Simulation summary

Task: estimate the linear response in PBEsol result for Zr6OsBi2 (space group P-62m).
Answer: electron-phonon coupling constant 1.04

Task: estimate the DFT (r2SCAN) result for KNiSe$_{2}$ (space group R$\bar{3}$m) (remark: the magnetic order is undecided).
Answer: net spin moment 0.00 Bohr magnetons per atom

Task: estimate the r2SCAN+rVV10 result for SrCaAs$_{2}$ (space group P$\bar{6}$2m) (remark: without LO-TO splitting).
Answer: highest optical phonon frequency at Γ 240 cm-1

Task: estimate the DFT (r2SCAN) result for K$_{2}$Mo$_{4}$O$_{13}$ (space group P6).
Answer: optical permittivity ε$_{opt}$ 4.44, wavenumber of the lowest optical phonon at the Γ point 13 cm-1, maximum zone-center phonon frequency with LO-TO splitting 960 cm-1 and mean polar phonon frequency 91 cm-1

Task: estimate the phonons alone in r2SCAN, at 300 K result for LaReSi (space group P4/nmm).
Answer: electron MFP at room temperature 2.6 nm

Q: What does DFT (r2SCAN) give for KCu$_{2}$GaS$_{3}$ (space group Ama2)?
A: The formation energy from the elements is -0.71 eV per atom.

Task: estimate the r2SCAN+rVV10 result for Ni$_{6}$HgIn$_{5}$ (space group Pmmm).
Answer: net spin moment 0.00 Bohr magnetons per atom

Task: estimate the Slack's formula on r2SCAN's elastic constants result for barium thioaluminate (space group Cccm).
Answer: lattice thermal conductivity at room temperature from the Slack model 2.6 W m⁻¹ K⁻¹

Q: What does DFT (r2SCAN) give for LaPd3S4 (space group Pm-3n)?
A: The cell volume per atom is 19.4 Å^3/atom.

Task: estimate the PBEsol with the coupling to phonons result for ScHf$_{3}$CN$_{3}$ (space group Pm$\bar{3}$m).
Answer: Sommerfeld coefficient 5.71 mJ/(mol K²)

Task: estimate the GW (G0W0@r2SCAN) result for Na$_{2}$TiS$_{3}$ (space group Imm2).
Answer: calculated band-gap energy 2.75 eV

Q: What does GW (G0W0@r2SCAN) give for magnesium indium telluride (space group I$\bar{4}$) (start: r²SCAN)?
A: The calculated band-gap energy is 2.37 eV.

Task: estimate the DFT (r2SCAN) result for α-cristobalite germania (space group P4$_{1}$2$_{1}$2).
Answer: cell volume per atom 14.7 Å^3/atom
In the lab, GeO2 (P42/mnm) shows a volume of 9.20 Å³/atom (diffraction).

Task: estimate the DFT (PBE) result for MgPt$_{3}$H (space group Pm$\bar{3}$m).
Answer: formation energy from the elements -0.40 eV per atom

Task: estimate the r2SCAN+rVV10 result for barium pernitride (space group C2/c).
Answer: cell volume per atom 18.2 Å^3/atom
When it is measured, the volume is 18.37 Å³/atom (295 K, diffraction).

Task: estimate the r2SCAN+rVV10 result for half-Heusler ZrRhBi.
Answer: cell volume per atom 21.7 Å^3/atom